Ga2Al2B3P7 (space group R3m) | DFT-HSE06 | calculated energy gap: 1.35 eV
GaInLa (space group P6$_{3}$/mmc) | DFT-HSE06 | calculated energy gap: 0.00 eV
HfTi$_{2}$SrO$_{6}$ (space group P4/mmm), at 4 GPa | DFT (LDA) | calculated energy gap: 0.00 eV
BiCdCsBr$_{6}$ (space group P312) | DFT-HSE06 | calculated energy gap: 4.42 eV
Ga6As5Sb (space group Pm) | CAM-B3LYP | calculated energy gap: 3.18 eV
InGa3S4 (space group R3m), at 8 GPa | r2SCAN+D3(BJ) | calculated energy gap: 1.27 eV
AuInGeSe4 (space group I-4), on the lattice of AgInGeSe4 | r2SCAN50 | calculated energy gap: 3.64 eV
Bi$_{5}$InSr$_{2}$ (space group Cmmm), +2.25% shear, axes [100] and [010] | DFT-HSE06 | calculated energy gap: 0.00 eV
Al$_{2}$CoIr (space group P4/mmm) | DFT-HSE06 | calculated energy gap: 0.00 eV
PdPt$_{6}$Fe (space group Pmm2) | DFT-HSE06 | calculated energy gap: 0.00 eV
ZrBi$_{2}$Ag$_{2}$O$_{4}$Se$_{2}$ (space group I4/mmm), biaxially strained by -0.75% in the (001) plane | DFT-HSE06 | calculated energy gap: 1.41 eV
In5Ga3P4As4 (space group Cm), +1.5% biaxial strain in the (010) plane, other dimensions held | DFT-PBEsol | calculated energy gap: 0.00 eV
AlLiO$_{2}$ (space group I$\bar{4}$2d) | N12 | calculated energy gap: 5.52 eV
Ba$_{2}$SeH$_{2}$ (space group I4/mmm), uniaxially strained by +1.6% along [100] | ωB97X | calculated energy gap: 7.57 eV
CCl$_{4}$ (space group Fdd2) | DD-PBE0 | calculated energy gap: 7.93 eV
BiSnIn$_{3}$ (space group P2$_{1}$/m) | DFT-HSE06 | calculated energy gap: 0.00 eV
Pd2CuSn (space group P4/mmm) | DFT-HSE06 | calculated energy gap: 0.00 eV
NiRu$_{2}$Mo (space group P4/mmm), uniaxially strained by +1.6% along [100] | HSE12 | calculated energy gap: 0.00 eV
NiMnS$_{2}$ (space group R$\bar{3}$m) | PBEsol+DMFT | calculated energy gap: 0.00 eV
Sn$_{2}$TaS$_{2}$Se$_{4}$ (space group C2/m) | r2SCAN+D3(BJ) | calculated energy gap: 0.00 eV
MgSc$_{2}$CSn (space group P4/mmm) | LDA (VWN) | calculated energy gap: 0.00 eV
C14H12N2O4 (space group P-1), at 1.5 GPa | HSE06+D3(BJ) (remark: doubtful: the cell's symmetry or starting geometry may have kept it from a lower structure) | calculated energy gap: 3.81 eV
RuRbS$_{2}$ (space group C2/c), at 6 GPa | DFT-HSE06 | calculated energy gap: 0.00 eV
Pt$_{2}$W$_{2}$Se$_{5}$Te$_{3}$ (space group P3m1) | HSE12s | calculated energy gap: 0.00 eV
hexagonal GaS, uniaxially strained by -0.75% along [11$\bar{2}$0] | r2SCAN+D4 | calculated energy gap: 2.09 eV [measured: unstrained GaS (beta, hexagonal layered, P63/mmc): band gap 2.62 eV (single crystal, 10 K, optical transmission)]
Sn$_{2}$WS$_{6}$ (space group C2/m), uniaxially strained by +2% along [010] | DFT (LDA) | calculated energy gap: 0.00 eV
Hf2ZrTiN4 (space group Pmmm) | LDA (VWN) | calculated energy gap: 0.00 eV
Sn$_{4}$InMg$_{3}$ (space group Pmmm) | DFT-r2SCAN | calculated energy gap: 0.00 eV
ZnMgO$_{2}$ (space group I$\bar{4}$2d), biaxially strained by +0.75% in the (001) plane | evGW@r2SCAN | calculated energy gap: 5.04 eV [measured: ZnMgO2 (alloy, P63mc): band gap 4.5 eV (film)]
GaLuB$_{2}$O$_{6}$ (space group R$\bar{3}$) | TASK | calculated energy gap: 6.92 eV
Ga$_{2}$SbP (space group Pmc2$_{1}$), using the Ga$_{2}$AsP cell parameters | GW (G0W0@HSE06) | calculated energy gap: 1.18 eV
TaGe2 (space group Pnma) | r2SCAN-L | calculated energy gap: 0.00 eV [measured: TaGe2 (phase not stated): band gap 0 eV (metallic, no gap)]